Computed values

Compound, Space group, System, Theory, Remark, Result, measured
monoclinic Ag2ZnSiSSe3, Cm, ε_biax = +2.4% in the (001) plane, r2SCAN, -, V/N 24 Å³ per atom, -
rhombohedral In4Te2SeS, R3m, ε_biax = +1.5% in the (0001) plane, r2SCAN+D3(BJ), -, calculated E_gap 0.4 eV, -
orthorhombic BeHgZn3Te5, Imm2, -, PBEsol, -, electron effective mass m* 0.08 m0, -
In2GaAs3, C2/m, at 2 GPa, PET-MAD-S 1.6 (machine-learned potential), -, V/N 22 Å³ per atom, -
monoclinic Al2Zr2Se3S3, Pm, with the lattice vectors of Sc2Zr2Se3S3, PBEsol, -, B0 26 GPa, -
monoclinic Sn2Sb2Te3S2, Cm, -, PBEsol, -, ΔEf -0.2 eV per atom, -
orthorhombic In4GeO4, Cmc2_1, -, r2SCAN, -, calculated Eg (direct) 1.096 eV, -
monoclinic Cd6SnS3Se4, Cm, -, PBEsol, -, density of electronic states g(E) within roughly 0.4 eV on either side of the Fermi level 0.084 states/eV per atom, -
tetragonal ordered LaSe0.8S0.2, I4/mmm, -, HSE06, doubtful: it includes the strain energy of another functional's geometry, ΔEf -2.2 eV per atom, -
rhombohedral HgS, R3m, -, LDA, -, V/N 25 Å³ per atom, HgS (F-43m): volume = 25.05 Å³/atom (diffraction)
monoclinic Sr3Al2Sn4, C2/m, -, HISS, -, density of electronic states g(E) within roughly 0.2 eV on either side of the Fermi level 0.045 states/eV per atom, -
hexagonal Ba2PdNiSb2, P-6m2, ε_biax = +1.2% in the (0001) plane, PBEsol+DMFT, -, largest screened d-shell local moment in the paramagnetic phase 0.632 μ_B; maximum short-time (τ = 0) d-shell moment 1.006 μ_B; quasiparticle mass enhancement 2.739, -
monoclinic VReSe4, Cm, at 2 GPa, r2SCAN+D3(BJ), -, longest Se–neighbour distance in the first coordination sphere 2.577 angstrom; ΔV/V -4.348 %, -
TaMoCr2C2, Pm, -, PBEsol, -, softest optical mode frequency at q = 0 (negative if unstable) 139.3 cm^-1, -
MoPdSi, Pnma, -, r2SCAN, -, density of electronic states g(E) within roughly 0.4 eV on either side of the Fermi level 0.680 states/eV per atom; arithmetic mean of the Voigt and Reuss shear moduli 77.66 GPa; E_Hill 209.1 GPa; Voigt-Reuss-Hill Poisson ratio ν_VRH 0.346; longitudinal wave velocity of the polycrystalline aggregate 6.073 km/s; shear sound speed (polycrystalline) 2.945 km/s, -
G-phase MnAl12, -, -1.5% [111] uniaxial strain, PBEsol, -, V/N 16 Å³ per atom, -
monoclinic HfTi2Zn2Al2, C2/m, -, rev-vdW-DF2, "doubtful: the average over energy may be far from the value at the Fermi level itself, and can even change the other way", density of electronic states g(E) within roughly 0.4 eV on either side of the Fermi level 0.764 states/eV per atom, -
tetragonal TaAgCu, P4/nmm, -, TM, -, calculated E_gap 0.0 eV, -
CO2 phase III, -, -, HISS, -, calculated E_gap 9.3 eV, -
tetragonal Ti2Fe2Rh2SiAl, P-4m2, -, PBEsol, without LO-TO splitting, highest-frequency Γ mode without LO–TO splitting 375 cm^-1, -
ScNbF8, Amm2, -, DD-RSH-CAM, -, calculated E_gap 9.5 eV, -
trigonal SnPt4S7Se3, P3m1, -, rev-vdW-DF2, -, V/N 20 Å³ per atom, -
C2H12B2N2, P21/c, -, ωB97X, -, calculated E_gap 12.5 eV, -
C8H6O4, P-1, -, HSE06+D3(BJ), -, calculated Eg (direct) 3.807 eV, -
Cs2MoF6, P-3m1, -, PBEsol, doubtful: two programs disagree under PBEsol, imaginary refractive index (193 nm) 0.856, -
trigonal MgCd3SeTe3, P3m1, ε_biax = -2.4% in the (0001) plane, PET-OMat-S (machine-learned potential), -, elastic strain energy 8.310 meV atom⁻¹; mean biaxial stress (tension positive) -1.663 GPa, -
monoclinic Ga2ScAl3N4P2, Cm, -, HSE06, -, ΔEf -0.8 eV per atom, -
orthorhombic WSnO4, -, -, r2SCAN, -, V/N 14 Å³ per atom, volume = 13.65 Å³/atom (diffraction)
triclinic C18H14O2Se2, P-1, ε_biax = -1.5% in the (010) plane, r2SCAN+D3(BJ), -, calculated Eg (direct) 1.067 eV, -
monoclinic V2OH2F2, C2/c, -, TASK, -, magnetization M 0.6 μ_B/atom, -
monoclinic GeMoSe3Te, Pm, -, SOGGA11, -, density of electronic states g(E) within roughly 0.2 eV on either side of the Fermi level 0.467 states/eV per atom, -
tetragonal Cd4Se2STe, I-42m, -, PET-OMat-S (machine-learned potential), without LO-TO splitting, highest-frequency Γ mode without LO–TO splitting 244 cm^-1, -